{"compound": "Cd4MnS4Se", "space_group": "I-4", "system": "AFM stacking of FM (001) layers", "method": "r2SCAN", "density [g/cm^3]": 4.668, "average nearest-neighbor distance [Å]": 2.496}
{"compound": "Pt5NiAs", "space_group": "P4/mmm", "method": "PBEsol", "density [g/cm^3]": 17.31, "average nearest-neighbor distance [Å]": 2.590, "a [Å]": 3.850, "lattice parameter c [Å]": 7.179, "As-site bond length averaged over the 8 nearest neighbours [Å]": 2.536}
{"compound": "pyrite-type GeN2", "space_group": "Pa-3", "system": "+0.5% biaxial strain in the (001) plane", "method": "r2SCAN", "density [g/cm^3]": 6.459, "average nearest-neighbor distance [Å]": 1.641, "distance from nitrogen to the closest atom in its first coordination shell [Å]": 1.458, "longest N bond length in the first coordination shell [Å]": 1.458, "out-of-plane strain normal to (001) [%]": -0.229}
{"compound": "Ti3Si5C8", "space_group": "P3m1", "method": "r2SCAN", "density [g/cm^3]": 3.472, "average nearest-neighbor distance [Å]": 1.916, "a [Å]": 3.161, "lattice parameter c [Å]": 21.01, "Ti-site bond length averaged over the 4 nearest neighbours [Å]": 2.011}
{"compound": "Ru2Si", "space_group": "P-62m", "method": "r2SCAN", "density [g/cm^3]": 9.759, "average nearest-neighbor distance [Å]": 2.497, "a [Å]": 6.988, "lattice parameter c [Å]": 2.779, "mean first-shell distance at the Ru site [Å]": 2.646, "lab value": "Ru2Si (Pnma): density = 9.749 g/cm³ (X-ray)"}
{"compound": "Sr3Sc2ZrO9", "space_group": "P-3m1", "method": "r2SCAN", "density [g/cm^3]": 4.627, "average nearest-neighbor distance [Å]": 2.225, "a [Å]": 5.832, "lattice parameter c [Å]": 7.163, "Sr-site bond length averaged over the 12 nearest neighbours [Å]": 2.919}
{"compound": "AgCu3Ga3", "space_group": "I4mm", "method": "r2SCAN", "density [g/cm^3]": 8.469, "average nearest-neighbor distance [Å]": 2.546, "a [Å]": 3.274, "lattice parameter c [Å]": 18.57, "mean first-shell distance at the Ga site [Å]": 2.804}
{"compound": "V2Pd", "space_group": "Cmmm", "method": "r2SCAN", "density [g/cm^3]": 8.349, "average nearest-neighbor distance [Å]": 2.522, "a [Å]": 4.319, "unit cell dimension b [Å]": 12.96, "lattice parameter c [Å]": 2.961}
{"compound": "Na6CuS4", "space_group": "P63mc", "method": "r2SCAN", "density [g/cm^3]": 2.388, "average nearest-neighbor distance [Å]": 2.576, "a [Å]": 8.897, "lattice parameter c [Å]": 6.689, "Cu-site bond length averaged over the 4 nearest neighbours [Å]": 2.325}
{"compound": "In4PAsSb2", "space_group": "C2", "method": "r2SCAN", "density [g/cm^3]": 5.436, "average nearest-neighbor distance [Å]": 2.651}
{"compound": "V6CrGe", "space_group": "Pm-3", "system": "-2.4% uniaxial strain along [001]", "method": "r2SCAN", "density [g/cm^3]": 6.920, "average nearest-neighbor distance [Å]": 2.352, "distance from vanadium to the closest atom in its first coordination shell [Å]": 2.222, "longest V bond length in the first coordination shell [Å]": 2.891, "average transverse strain [%]": 0.716}
{"compound": "Ru2Ge3", "space_group": "C2/c", "method": "r2SCAN", "density [g/cm^3]": 8.210, "average nearest-neighbor distance [Å]": 2.406, "a [Å]": 9.701, "unit cell dimension b [Å]": 5.601, "lattice parameter c [Å]": 7.041, "angle β between the conventional lattice vectors a and c [degrees]": 117.3, "lab value": "Ru2Ge3 (orthorhombic, Pbcn): density = 9.23 g/cm³"}
{"compound": "MoFe3", "space_group": "Cmcm", "method": "PBEsol", "density [g/cm^3]": 9.202, "average nearest-neighbor distance [Å]": 2.442, "a [Å]": 5.646, "unit cell dimension b [Å]": 8.192, "lattice parameter c [Å]": 4.112, "Fe-site bond length averaged over the 14 nearest neighbours [Å]": 2.653}
{"compound": "ScOI", "space_group": "Pmmn", "method": "rVV10", "density [g/cm^3]": 4.453, "average nearest-neighbor distance [Å]": 2.368, "a [Å]": 3.737, "unit cell dimension b [Å]": 3.998, "lattice parameter c [Å]": 9.378, "Sc-site bond length averaged over the 4 nearest neighbours [Å]": 2.143}
{"compound": "CoCuAl", "space_group": "P3m1", "method": "PBEsol", "density [g/cm^3]": 6.747, "average nearest-neighbor distance [Å]": 2.476, "a [Å]": 2.630, "lattice parameter c [Å]": 12.28, "Cu-site bond length averaged over the 12 nearest neighbours [Å]": 2.578}
{"compound": "Ga3AlNSb3", "space_group": "Pmm2", "method": "r2SCAN", "density [g/cm^3]": 5.508, "average nearest-neighbor distance [Å]": 2.417, "a [Å]": 3.940, "unit cell dimension b [Å]": 4.156, "lattice parameter c [Å]": 11.33, "Sb-site bond length averaged over the 4 nearest neighbours [Å]": 2.605}
{"compound": "Zr4RhCu", "space_group": "Cmmm", "method": "r2SCAN", "density [g/cm^3]": 7.619, "average nearest-neighbor distance [Å]": 2.847, "a [Å]": 4.644, "unit cell dimension b [Å]": 10.77, "lattice parameter c [Å]": 4.632, "Zr-site bond length averaged over the 13 nearest neighbours [Å]": 3.098}
{"compound": "H4GeNI3", "space_group": "R3", "method": "HSE06+D3", "density [g/cm^3]": 3.478, "average nearest-neighbor distance [Å]": 1.771, "a [Å]": 8.071}
{"compound": "LiTaO3", "space_group": "Cmmm", "method": "HSE06", "density [g/cm^3]": 6.123, "average nearest-neighbor distance [Å]": 1.962, "a [Å]": 5.641, "unit cell dimension b [Å]": 11.59, "lattice parameter c [Å]": 3.912, "Li-site bond length averaged over the 12 nearest neighbours [Å]": 2.781, "lab value": "LiTaO3 (R3c): density = 7450 kg/m³ (single crystal, trigonal 3m)"}
{"compound": "La2Sc4Bi2S", "space_group": "Cm", "method": "r2SCAN", "density [g/cm^3]": 6.156, "average nearest-neighbor distance [Å]": 2.857, "a [Å]": 12.43, "unit cell dimension b [Å]": 4.110, "lattice parameter c [Å]": 9.595, "angle β between the conventional lattice vectors a and c [degrees]": 92.36}
{"compound": "Mo3GaC2", "space_group": "P63/mmc", "method": "r2SCAN", "density [g/cm^3]": 8.525, "average nearest-neighbor distance [Å]": 2.226, "a [Å]": 3.067, "lattice parameter c [Å]": 18.25, "mean first-shell distance at the Mo site [Å]": 2.145}
{"compound": "Mo2RuCo", "space_group": "P4/mmm", "method": "r2SCAN", "density [g/cm^3]": 10.68, "average nearest-neighbor distance [Å]": 2.676, "a [Å]": 3.821, "lattice parameter c [Å]": 3.748, "Ru-site bond length averaged over the 12 nearest neighbours [Å]": 2.685}
{"compound": "Be2Si2P3As", "space_group": "Fmm2", "system": "ordering with P1 symmetry, 67% of pairs unlike", "method": "HSE06", "density [g/cm^3]": 2.952, "average nearest-neighbor distance [Å]": 2.189}
{"compound": "double perovskite Ba2NiMoO6", "method": "HSE06", "density [g/cm^3]": 6.703, "average nearest-neighbor distance [Å]": 2.119, "a [Å]": 8.044, "Ni-site bond length averaged over the 6 nearest neighbours [Å]": 2.109, "lab value": "a = 8.049 Å (diffraction)"}
{"compound": "Ti4Mo5Al", "space_group": "P4/mmm", "method": "PBEsol", "density [g/cm^3]": 7.604, "average nearest-neighbor distance [Å]": 2.700, "a [Å]": 3.212, "lattice parameter c [Å]": 14.78, "Mo-site bond length averaged over the 8 nearest neighbours [Å]": 2.710}
{"compound": "Pb3Se2Te", "space_group": "P31m", "method": "r2SCAN", "density [g/cm^3]": 6.457, "average nearest-neighbor distance [Å]": 2.990, "a [Å]": 9.148, "lattice parameter c [Å]": 6.439, "Pb-site bond length averaged over the 4 nearest neighbours [Å]": 3.045}
{"compound": "Al4NP2As", "space_group": "Pm", "method": "PBEsol", "density [g/cm^3]": 2.997, "average nearest-neighbor distance [Å]": 2.152, "a [Å]": 6.027, "unit cell dimension b [Å]": 3.684, "lattice parameter c [Å]": 6.459, "angle β between the conventional lattice vectors a and c [degrees]": 90.47}
{"compound": "Pt5AlGe", "space_group": "P4/mmm", "method": "r2SCAN", "density [g/cm^3]": 16.41, "average nearest-neighbor distance [Å]": 2.593, "a [Å]": 3.929, "lattice parameter c [Å]": 7.049, "Al-site bond length averaged over the 12 nearest neighbours [Å]": 2.763}
{"compound": "Cd4SnTe5", "space_group": "R-3m", "method": "r2SCAN", "density [g/cm^3]": 6.950, "average nearest-neighbor distance [Å]": 3.039, "a [Å]": 4.335, "lattice parameter c [Å]": 53.15, "Te-site bond length averaged over the 6 nearest neighbours [Å]": 3.067}
{"compound": "Hf3TiBi2As2", "space_group": "P-3m1", "system": "ordering with P-3m1 symmetry, 50% of pairs unlike", "method": "r2SCAN", "density [g/cm^3]": 10.96, "average nearest-neighbor distance [Å]": 2.708, "a [Å]": 3.903, "lattice parameter c [Å]": 26.44}
{"compound": "C16H8O3", "space_group": "P212121", "method": "r2SCAN+D3(BJ)", "density [g/cm^3]": 1.545, "average nearest-neighbor distance [Å]": 1.196, "a [Å]": 3.832, "unit cell dimension b [Å]": 5.866, "lattice parameter c [Å]": 47.46, "O-site bond length averaged over the 2 nearest neighbours [Å]": 1.366}
{"compound": "Be2Ge2PSbAs2", "space_group": "P1", "system": "ordering with P1 symmetry, 58% of pairs unlike", "method": "r2SCAN", "density [g/cm^3]": 4.714, "average nearest-neighbor distance [Å]": 2.277, "a [Å]": 6.685, "unit cell dimension b [Å]": 6.692, "lattice parameter c [Å]": 7.757}